Calculated properties

* CuBC4N4 in P-43m, Pt substituting for Cu, 1 in 4: PBEsol total spin moment per cell 1 μ_B, largest local magnetic moment (spin contribution) 0.557 μ_B
* SnNb2O6 in C2/c, Ta substituting for Nb, 1 in 8: r2SCAN substitution energy E_sub -0.7 eV
* FeZn₂ intermetallic in I4₁/amd, tetragonal: HSE06 (remark: doubtful: it includes the strain energy of another functional's geometry) ΔEf 0.0 eV atom⁻¹
* silver gold sulfide (Ag₃AuS₂) in Ibam, orthorhombic, (010) slab, d_slab = 19.0 Å: HSE06 computed minimum direct band gap 2.263 eV
* IrPdCuGa intermetallic in F4̄3m, cubic, (110) slab, d_slab = 8.4 Å: r2SCAN E_vac − EF 5.0 eV
* scandium vanadium oxide (ScVO₄) in Cmcm, orthorhombic: PBEsol V/N 13 Å³/atom [lab value: ScVO4 (I41/amd): volume = 11.72 Å³/atom (diffraction)]
* Rb3RhF6 in P-1: HSE06 computed largest Eg near the Fermi energy 4.719 eV, computed occupied-unoccupied gap 4.719 eV
* scandium manganese silicide (ScMnSi) in P4/nmm, tetragonal: HSE06 (remark: doubtful: it includes the strain energy of another functional's geometry) ΔEf -0.4 eV atom⁻¹
* strontium nickel fluoride (SrNi₂F₆) in P3̄1m, trigonal, (112̄0) slab, d_slab = 10.4 Å: HSE06 ionization potential (IP) 8.3 eV
* Ba2GaSnAs in P21/m, (010) surface, 9.2 Å film: r2SCAN (remark: doubtful: the gap is so narrow that the bands may be crossed or inverted) computed electronic band gap 0.1 eV
* Ba₄SrZn₅ intermetallic in P4/mmm, tetragonal: r2SCAN+SOC near-Fermi-level density of states (DOS, window half-width ≈ 0.2 eV) 0.798 states/eV per atom
* Cs₂RbK₂CuSb₂ in R3̄m, rhombohedral, neutral Cs-on-K antisite (Cs_K), simulation box of 32 atoms: HSE06 computed largest Eg near the Fermi energy 1.653 eV, computed occupied-unoccupied gap 1.653 eV
* rhodium indium sulfide (RhIn₂S₄) in Imma, orthorhombic, substitutional Cl on the S site (Cl_S) (next to 3 In and 1 Rh), substitution level 1/16: r2SCAN a-axis length 7.421 Å, b-axis length 7.746 Å, unit cell dimension c 10.45 Å, ⟨d⟩ from the doped site to its 4 NNs 2.897 Å, volume change per atom 0.789 %
* Sc₄Ir₂Rh intermetallic in R3̄m, rhombohedral: PBEsol+DMFT long-time d-shell moment in the paramagnet (maximum over sites) 0.030 μ_B, largest instantaneous d-electron local moment 1.164 μ_B, quasiparticle mass renormalization 1.004
* sodium actinium iron hydride (NaAcFeH₆) in P3m1, trigonal, neutral H self-interstitial (Hᵢ), simulation box of 27 atoms: r2SCAN largest displacement of a host atom 0.159 Å
* Zr₂CoAl₈ intermetallic in P4/mmm, tetragonal, neutral vacancy on the Al sublattice (V_Al) (site 2 of 3), simulation box of 33 atoms: r2SCAN mean outward NN displacement Δr around the defect -0.028 Å, largest displacement of a host atom 0.052 Å
* CrIrCo₂ intermetallic in Cmcm, orthorhombic, (001) slab, d_slab = 4.0 Å: PBEsol (remark: doubtful) near-Fermi-level density of states (DOS, window half-width ≈ 0.2 eV) 1.221 states/eV per atom, spin polarisation in the vicinity of the Fermi level -36.68 %, largest local magnetic moment (spin contribution) 1.630 μ_B
* ScNiCu intermetallic in Cmcm, orthorhombic, (100) slab, d_slab = 7.9 Å: LDA E_vac − EF 3.8 eV
* Y3Fe2B2N3 in I4/mmm, neutral Fe vacancy, 50-atom cell: HSE06 near-Fermi-level density of states (DOS, window half-width ≈ 0.4 eV) 0.160 states/eV per atom, spin polarisation in the vicinity of the Fermi level 5.35 %, total spin moment per cell 18.09 μ_B, largest local magnetic moment (spin contribution) 2.692 μ_B
* ScPtCu intermetallic in I4mm, tetragonal: HSE06 computed electronic band gap 0.0 eV
* RhZnSb in F-43m, Si substituting for Sb, 1 in 8: PBEsol substitution energy E_sub 0.0 eV
* LaAg₆Al₆ intermetallic in C2/m, monoclinic, neutral B at an interstitial site (Bᵢ), relative to the pure elements, supercell of 26 atoms: PET-OMAD-S (machine-learned potential) defect formation energy 1.6 eV
* Ca₃SeC₃(112̄0) slab in P6̄m2, hexagonal, d_slab = 8.1 Å: r2SCAN+D3(BJ)-ATM surface energy σ 0.9 J/m²
* potassium iridium sulfide (KIrS₂) in P3̄m1, trigonal: r2SCAN V/N 20 Å³/atom
* Mg₄ScRh₅ intermetallic in P4/mmm, tetragonal, (110) slab, d_slab = 8.8 Å: rMS-RPBEl E_vac − EF 4.1 eV
* ZrPS in C2/m, monoclinic, neutral Zr self-interstitial (Zrᵢ), relative to the pure elements, supercell of 30 atoms: MACE-MPA-0 (machine-learned potential) defect formation energy 1.0 eV
* BaMgBiH in P4/nmm, (101) surface, 8.4 Å film: r2SCAN conduction band minimum below the vacuum level 3.1 eV
* indium gallium nitride (In₃GaN₄) in I4̄2m, tetragonal: r2SCAN V/N 14 Å³/atom
* Ti4Co in I4/m: HISS computed electronic band gap 0.0 eV
* Cr₃Pd₂ intermetallic in I4/mmm, tetragonal: PBEsol (remark: without LO-TO splitting) highest-frequency Γ mode without LO–TO splitting 325 cm^-1
* Mo₄CoGaSe₂S₆ in R3m, rhombohedral: r2SCAN net magnetic moment μ 0.1 μB/atom
* iron boride (Fe₅B₂) in Cmmm, orthorhombic: SevenNet-0 (machine-learned potential) ΔEf -0.2 eV atom⁻¹